First-principles data

SCAN gives ZrCu2Al (Fm-3m, #225) (cell parameters taken from ZrCu2Cd) a density of states within about 0.2 eV of the Fermi energy of 0.307 states/eV per atom and a mean Fermi speed of 7.491 10⁵ m/s.

PBE+D3(BJ) gives NbW2MoS8 (Imm2, #44) (ε_[001] = -1.5%, uniaxial) a d_max from W to its first coordination shell of 2.414 Å and a mean strain normal to the load axis of 0.262 %.

PBEsol gives AlTaO4 (P-4m2, #115) (under an applied pressure of 2.5 GPa) an a of 3.376 Å, a c of 5.075 Å, a crystal density of 7.805 g/cm3, a mean distance to the closest neighbouring atom of 1.907 Å and an average of the 8 shortest interatomic distances from the Al site of 2.132 Å. In experiments on AlTaO4 (alumotantite, Pbcn) at ambient pressure, the density is 7.47 g/cm³.

PBEsol predicts that CdMnSeTe (Cm, #8) ((001) biaxial strain, ε = -0.5%) has an a of 18.74 Å, a unit-cell edge length b of 4.354 Å, a c of 8.722 Å, a crystal density of 5.362 g/cm3, a mean distance to the closest neighbouring atom of 2.596 Å and a shortest bond length from Te to its first coordination sphere of 2.671 Å.

MACE-MPA-0 (machine-learned potential) predicts that PtNiAl4 (I422, #97) has a second-order elastic constant C44 of 42.19 GPa, a ν_H of 0.329, a v_L (polycrystal) of 5.594 km s⁻¹, an aggregate shear-wave velocity V_S of 2.825 km s⁻¹ and a Debye characteristic temperature from elastic data of 380.5 K.

EAM (force field) gives B2 MgAu (Pm-3m, #221) a cell volume per atom of 19.1 Å³ per atom. In experiments on MgAu (Pm-3m), the volume is 17.48 Å³/atom (diffraction).

r²SCAN gives TiZr3O8 (I4/mmm) (remark: doubtful) a m_h* (harmonic average over directions) of 0.720 m0.

r²SCAN predicts that In2GaAlN4 (Pm, #6) (ε_[010] = -1%, uniaxial) has a cell volume per atom of 13.2 Å³ per atom.

PBE gives Rb4TiSe4 (P-43m, #215) (remark: doubtful: it includes the strain energy of another functional's geometry) a formation energy from the elements of -1.18 eV per atom.

r²SCAN predicts that Cd2Mg2S3Te (Pmmm, #47) has an a of 3.902 Å, a unit-cell edge length b of 5.571 Å, a c of 7.842 Å, a crystal density of 4.844 g/cm3, a mean distance to the closest neighbouring atom of 2.703 Å and a shortest bond length from Cd to its first coordination sphere of 2.640 Å.

PBE predicts that Ge3SiO8 (C2, #5) ([100] axis strained by +3%, remaining dimensions unchanged) has an energy relative to the unstrained structure of 1.596 meV per atom and a uniaxial tensile stress (negative in compression) of 1.338 GPa.

PBEsol gives AgNbO3 (P4/mbm, #127) ((001) biaxial strain, ε = +1%) an energy relative to the unstrained structure of 2.301 meV per atom and an average in-plane stress (σ_xx + σ_yy)/2 (tensile > 0) of 3.455 GPa.

PET-OMat-S (machine-learned potential) predicts that MgScGaO4 (R3m, #160) (ε_[0001] = +1.5%, uniaxial) has a cell volume per atom of 11.7 Å³ per atom.

PBE gives TiTaMo4 (Amm2, #38) (ε_[001] = +0.8%, uniaxial) a density of states within about 0.2 eV of the Fermi energy of 0.650 states/eV per atom, an energy relative to the unstrained structure of 0.716 meV per atom and a uniaxial tensile stress (negative in compression) of 1.739 GPa.

PBEsol predicts that TaGe (I-4m2, #119) has a density of states within about 0.2 eV of the Fermi energy of 0.578 states/eV per atom.

LDA predicts that Sn5Ge3O8 (Imm2) (remark: doubtful: the gap is so narrow that the bands may be inverted) has a CBM effective mass of 0.25 m0.

PBE gives Y3Ni3Sb4 (I-43d, #220) a formation energy from the elements of -0.81 eV per atom.

SevenNet-0 (machine-learned potential) predicts that Sc2BiAlO6 (R3, #146) has a min. optical phonon freq. at Γ (imag. as negative) of 116.3 cm^-1.

PBE predicts that GeZrO4 (P2_1/m, #11) (ε_[010] = +2%, uniaxial) has a d_max from Zr to its first coordination shell of 2.208 Å and a mean strain normal to the load axis of -0.127 %.

optB88-vdW gives 1T-TiSe2 (P-3m1, #164) (remark: without LO-TO splitting) a highest-frequency Γ mode without LO–TO splitting of 284 cm^-1.

PBEsol gives Nb3Mo3PtAl (Pmm2) (-2% uniaxial strain along [100]) a cell volume per atom of 15.8 Å³ per atom.

PBE predicts that a sheet of HfZrSe2Te2 has a density of states within about 0.2 eV of the Fermi energy of 0.215 states/eV per atom.

PBEsol+D3(BJ) predicts that RbO3Cl (R3m) has a theoretical minimum direct band gap of 5.422 eV.

MACE-MPA-0 (machine-learned potential) gives NaGaH4 (P42/nmc) (remark: without LO-TO splitting) a highest-frequency Γ mode without LO–TO splitting of 1789 cm^-1.